CrSBr (Pmmn, #59) / r²SCAN+rVV10 / largest atomic spin magnetic moment 3.015 Bohr magnetons [observed: ordered moment 3.09 μB (orthorhombic FeOCl-type, for Cr, 1.8 K, neutron powder diffraction)]
CoNiSi₄ (R3̄m, #166) / optB88-vdW / DOS(E_F) 0.199 states/eV per atom